At the DFT (r2SCAN) level, AgGeSbO5 (C2/c, No. 15) shows a hole effective mass at 2 degrees from the direction perpendicular to the bc plane of 4.5 m₀, a b-axis hole mass m_h,b of 6.0 m₀ and a hole mass 2° off the c-axis of 22 m₀. At the r2SCAN+rVV10 level, SrCaTe2 (R-3m, No. 166) shows a m_h* (ab plane) of 0.64 m₀ and a hole effective mass along the c axis of 0.61 m₀. According to DFT (r2SCAN), AgCrSe2 (P63/mmc) has a m_h* (ab plane) of 0.84 m₀ and a hole effective mass along the c axis of 1.3 m₀. At the DFT (r2SCAN) level, SmYNCl3 (C2/m) shows a b-axis hole mass m_h,b of 0.78 m₀. According to DFT (r2SCAN), Gd4N2SeS2 (C2/m) has a hole effective mass m_h* at 8° from the (001) normal of 0.35 m₀, a b-axis hole mass m_h,b of 1.6 m₀ and an effective mass of holes at 8° to the a-axis of 3.5 m₀. At the r2SCAN+rVV10 level, CsDyGeI6 (P312) shows a m_h* (ab plane) of 9.2 m₀ and a hole effective mass along the c axis of 33 m₀. At the r2SCAN+rVV10 level, Ba2CaGa2As4 (C2/m, No. 12) shows a hole mass 4° off the c-axis of 0.31 m₀, a b-axis hole mass m_h,b of 1.3 m₀ and a hole effective mass at 4 degrees from the direction perpendicular to the bc plane of 2.5 m₀. According to r2SCAN+U+rVV10, CsAgCrCl6 (C2, No. 5) has a b-axis hole mass m_h,b of 4.9 m₀ and an effective mass of holes at 7° to the a-axis of 26 m₀. At the r2SCAN+U level, MnSnF6 (R-3, No. 148) shows a m_h* (ab plane) of 4.4 m₀ and a hole effective mass along the c axis of 2.8 m₀. At the r2SCAN+rVV10 level, RbDyMgTe3 (Cmcm, No. 63) shows an a-axis hole mass m_h,a of 0.24 m₀, a hole effective mass along the c axis of 1.5 m₀ and a b-axis hole mass m_h,b of 2.0 m₀. At the DFT (r2SCAN) level, Ca4CmO(BO3)3 (Cm) shows a hole effective mass along the c axis of 9.1 m₀. According to r2SCAN+rVV10, C20H36Cl2CuN12O8 (P-1, No. 2) has an a-axis hole mass m_h,a of 3.1 m₀. According to DFT (r2SCAN), Na4Au2SbAs (Amm2, No. 38) has an a-axis hole mass m_h,a of 0.12 m₀, a hole effective mass along the c axis of 1.2 m₀ and a b-axis hole mass m_h,b of 3.0 m₀. At the DFT (r2SCAN) level, La2ZrN2S2 (I4/mmm, No. 139) shows a m_h* (ab plane) of 0.32 m₀ and a hole effective mass along the c axis of 4.4 m₀. According to r2SCAN+rVV10, CaAgSb (P63mc) has a m_h* (ab plane) of 0.28 m₀ and a hole effective mass along the c axis of 0.34 m₀. As measured, CaAgSb (Pnma) has a hole mass of 0.5 m_e (polycrystal, 323 K, Seebeck and Hall data). At the r2SCAN+U level, CaSnVO5 (C2/c) shows a hole eff. mass (11° from [10−1]) of 4.7 m₀, a hole eff. mass (6° from [101]) of 9.1 m₀ and a b-axis hole mass m_h,b of 9.7 m₀. According to DFT (r2SCAN), Sr2Pb2HoCu3O8 (P2_1/c, No. 14) has a b-axis hole mass m_h,b of 0.37 m₀ and a hole effective mass along the c axis of 0.47 m₀. According to DFT (r2SCAN), Cs2Sb3O(PO4)3 (P-1, No. 2) has a hole eff. mass (16° from [110]) of 4.8 m₀, a hole eff. mass (4° from [1−10]) of 6.7 m₀ and a hole effective mass m_h* at 5° from the (001) normal of 33 m₀. At the r2SCAN+U level, V2O3 (P-1) shows a hole eff. mass (16° from [01−1]) of 3.2 m₀, a hole eff. mass (5° from [1−1−1]) of 4.1 m₀ and a hole effective mass at 27 degrees from the direction perpendicular to the bc plane of 6.0 m₀. At the DFT (r2SCAN) level, K2Sn2Ge2O7 (P-3m1, No. 164) shows a m_h* (ab plane) of 2.7 m₀ and a hole effective mass along the c axis of 1.1 m₀. At the DFT (r2SCAN) level, Li2Pb3PuS6 (C2/m, No. 12) shows a hole eff. mass (10° from [101]) of 0.42 m₀, a hole eff. mass (11° from [10−1]) of 1.1 m₀ and a b-axis hole mass m_h,b of 2.2 m₀. According to DFT (r2SCAN), KTaSiS5 (P-1) has an effective mass of holes at 4° to the a-axis of 0.65 m₀, a hole effective mass m_h* at 15° from the (001) normal of 1.7 m₀ and a hole mass m_h at 22° off the b-axis of 3.3 m₀. At the r2SCAN+U level, VSi2O6 (C2/c, No. 15) shows a hole effective mass at 26 degrees from the direction perpendicular to the bc plane of 4.7 m₀ and a hole mass 26° off the c-axis of 11 m₀. At the DFT (r2SCAN) level, SrSnO3 (C222_1, No. 20) shows a b-axis hole mass m_h,b of 2.7 m₀, an a-axis hole mass m_h,a of 4.7 m₀ and a hole effective mass along the c axis of 22 m₀.